crystal, space group, system, expt., functional, remark, result
orthorhombic Cr2AsBr2I, Pmm2, -, -, PET-OMat-S (machine-learned potential), doubtful: it includes the strain energy of another functional's geometry, formation energy from the elements -0.37 eV/atom
monoclinic ordered Sn0.375Si0.625, C2/c, -3.6% strain applied along the [100] axis, -, GFN1-xTB (tight binding), -, V/N 25.2 Å^3/atom
Rb2AgFeF6, I4/mmm, -, -, DFT (r2SCAN), -, largest local spin magnetic moment μ_spin 4.250 μ_B
MnCoF4, Cmmm, +1.6% uniaxial strain along [100], -, DFT-PBE, doubtful: it includes the strain energy of another functional's geometry, E(ε) − E(0) -1.099 meV atom⁻¹
tetragonal NaSbTe2, P4/mmm, -, -, BLYP, -, V/N 33.4 Å^3/atom
rock-salt gallium phosphide, Fm-3m, -, -, DFT (r2SCAN), doubtful: it includes the strain energy of another functional's geometry, energy relative to the Pa-3 phase 311.6 meV atom⁻¹
Cr4MoCAs4, P3m1, on the lattice of W4MoCAs4, -, DFT-PBE, -, calculated VBM–CBM gap 0.00 eV
monoclinic PtNi3SiGe3, Pm, -, -, PET-OMat-S (machine-learned potential), -, V/N 14.1 Å^3/atom
TiMo2, I4/mmm, -, -, DFT-PBEsol, -, V/N 15.3 Å^3/atom
tetragonal BaTiO3, P4mm, -, electron mass = 6.5 m_e (n-type), mBJ, doubtful, electron band mass 0.84 m0
monoclinic ordered CsNiCl1.5I1.5, Cm, FM, -, DFT (r2SCAN), -, magnetic moment 0.40 μB/atom
trigonal TaMoSe3Te, P3m1, -, -, rev-vdW-DF2, -, density of states within about 0.4 eV of the Fermi energy 0.418 states/eV per atom; electron spin polarization in an energy window around EF -2.16 %
trigonal FeCo2Si6, P-3m1, -1% strain applied along the [0001] axis, -, DFT-PBE, -, density of states within about 0.2 eV of the Fermi energy 0.522 states/eV per atom
tetragonal IrNi3Si8, P4/mmm, -, -, MACE-MPA-0 (machine-learned potential), -, bulk modulus B 169 GPa
BaSrHf2O6, Fm-3m, -, -, MACE-MPA-0+D3(BJ) (machine-learned potential), -, formation energy from the elements -3.61 eV/atom
FeCoNi6, P4/mmm, -, -, DFT-PBEsol, -, magnetic moment 1.05 μB/atom
hexagonal Rh2Co3Al5, P-6m2, -, -, DFT-PBE, -, D_calc 6.134 g/cm³; average distance from each atom to its closest neighbor 2.580 Å; cell length a 2.732 Å; cell length c 21.67 Å; mean bond length between the Rh site and its 12 nearest neighbours 2.662 Å
In3Al5Sb8, Cm, +1% biaxial strain in the (010) plane, -, CHGNet 0.3.0 (machine-learned potential), -, V/N 32.4 Å^3/atom
zirconium diselenide, -, sheet, -, RPBE, -, IP 5.62 eV
monoclinic CrCoNi2B4, Pm, biaxially strained by -0.75% in the (001) plane, -, DFT-PBEsol, -, V/N 7.8 Å^3/atom
monoclinic SnSi5, P21/m, biaxially strained by +2% in the (001) plane, -, WC, doubtful: the gap is so narrow that the bands may be inverted, reciprocal of the direction-averaged inverse hole effective mass 0.227 m0
WZ indium phosphide, -, -, "InP (F-43m): transverse speed of sound = 3.08 km/s; InP (zincblende, F-43m): Poisson's ratio = 0.369 (300 K, stress and strain within {111} plane; derived from measured elastic constants, ultrasonic wave velocity), Knoop hardness = 535 kgf/mm² (300 K), longitudinal speed of sound = 5.13 km/s (300 K)", DFT (LDA), -, "elastic stiffness constant C33 138.4 GPa; elastic stiffness constant C44 27.61 GPa; Poisson's ratio (Voigt–Reuss–Hill average) 0.296; Vickers hardness HV from an empirical formula 5.049 GPa; longitudinal wave velocity of the polycrystalline aggregate 4.869 km s⁻¹; speed of sound (shear waves, polycrystal) 2.622 km s⁻¹"
orthorhombic YHfNO2, Pmma, -, -, DFT (r2SCAN), -, calculated VBM–CBM gap 1.30 eV
tetragonal ordered Hf0.25Zr0.75S2, I-42m, -, -, DFT-PBE, without LO-TO splitting, top zone-centre optical mode 372 cm⁻¹
WSSe, -, sheet, -, vdW-DF-C09, -, reciprocal of the direction-averaged inverse hole effective mass 0.475 m0
rhombohedral ordered TiPtGe0.5Si0.5, R3m, biaxially strained by +1.6% in the (0001) plane, -, MACE-MPA-0 (machine-learned potential), -, V/N 17.8 Å^3/atom
monoclinic ordered GeS0.125Se0.875, Pm, -, -, HSE06@PBE, -, calculated smallest direct gap 1.277 eV
orthorhombic silicon carbide, Pmma, -, SiC (R3m): volume = 10.36 Å³/atom (diffraction), PET-OMAD-S (machine-learned potential), doubtful: it relaxed to a cell whose proportions differ from the given one's by over 8%, V/N 10.6 Å^3/atom
tetragonal LaCuAl3, I4mm, -, -, revPBE, -, V/N 20.2 Å^3/atom
orthorhombic CoNiAl2, Cmcm, -, -, DFT-PBE, -, V/N 11.9 Å^3/atom
cubic Zn3Ru2, P4132, -, -, MS2, -, density of states within about 0.4 eV of the Fermi energy 0.431 states/eV per atom
monoclinic ordered Hf0.5Ti0.5MoSi4, Pm, biaxially strained by -1.6% in the (100) plane, -, DFT (r2SCAN), -, V/N 14.5 Å^3/atom